Simulation summary

1T-PdSe₂, +1% [0001] uniaxial strain
functional: OFR2
theoretical band gap: 0.0 eV
expt.: unstrained PdSe2 (layered pentagonal, Pbca): band gap 0.5 eV (optical transmission and reflection)

Mn₃Ru (Pm-3m, no. 221)
functional: HSE06 hybrid DFT
remark: doubtful
theoretical band gap: 0.0 eV

Cs2AuI (Fm-3m)
functional: LDA (VWN)
theoretical band gap: 2.8 eV

AlGeKO₄ (I-4, no. 82)
functional: RS-DDH
theoretical band gap: 8.2 eV

Cu₅Sn (F-43m, no. 216)
functional: HSE06 hybrid DFT
theoretical band gap: 0.0 eV
expt.: Cu5Sn (phase not stated): band gap 0 eV (metallic, no gap)

Ti2Ta2Mn (Fmmm)
functional: HSE12s
theoretical band gap: 0.0 eV

2H-CSi, +2.4% shear, axes [11-20] and [1-100]
functional: HSE06 hybrid DFT
theoretical band gap: 3.1 eV
expt.: unstrained CSi (2H, P63mc): band gap 3.3 eV (298 K, indirect, approximate)

ordered Zr₀.₅Ti₀.₅Se₂ (C2/m, no. 12)
functional: HSE06 hybrid DFT
theoretical band gap: 0.4 eV

SnSi7 (P3m1), -2.4% uniaxial strain along [1-100], other dimensions held
functional: HSE06 hybrid DFT
theoretical band gap: 0.0 eV

ordered SrSe₀.₅Te₀.₅ (R-3m, no. 166), at the lattice parameters of Ca₂SeTe
functional: GGA-PBEsol
theoretical band gap: 1.1 eV

NbSiTa₂ (Ama2, no. 40), -0.5% (010) biaxial strain
functional: HSE06 hybrid DFT
theoretical band gap: 0.0 eV

Cd₃Mg₂SeTe₄ (I-4m2, no. 119), under an applied pressure of 4 GPa
functional: MGGAC
theoretical band gap: 2.7 eV

Al₂Ga₂S₃Se₂Te (P1, no. 1)
functional: rev-vdW-DF2
theoretical band gap: 1.7 eV

In₄P₃Te (Pm-3m, no. 221)
functional: GGA-PBEsol
theoretical band gap: 0.0 eV

MgAuSb (F-43m)
functional: r2SCAN meta-GGA
theoretical band gap: 0.0 eV

B₂O₆SnTi (R-3, no. 148), +1.6% (11-20) biaxial strain
functional: HISS
theoretical band gap: 3.8 eV

Mo₆Ta (R-3m, no. 166), under biaxial strain of +2% in the (0001) plane, other dimensions fixed
functional: r2SCAN meta-GGA
theoretical band gap: 0.0 eV

Mo₆NiRh (Pm-3, no. 200)
functional: rev-vdW-DF2
theoretical band gap: 0.0 eV

AsCu₂Te (P-6m2, no. 187), at the lattice parameters of Pd₂AsTe
functional: HISS
theoretical band gap: 0.0 eV

MoS₂ (R-3m, no. 166)
functional: rVV10+SOC
theoretical band gap: 0.0 eV

Pt2AgCu (P4mm)
functional: HSE06 hybrid DFT
theoretical band gap: 0.0 eV

AgC₂Na (P4/mmm, no. 123)
functional: optB86b-vdW
theoretical band gap: 1.0 eV

BiHfNi (F-43m, no. 216), -1.5% (110) biaxial strain
functional: r2SCAN meta-GGA
theoretical band gap: 0.0 eV

AgAl₂MgSr (Imm2, no. 44)
functional: HSE06 hybrid DFT
theoretical band gap: 0.0 eV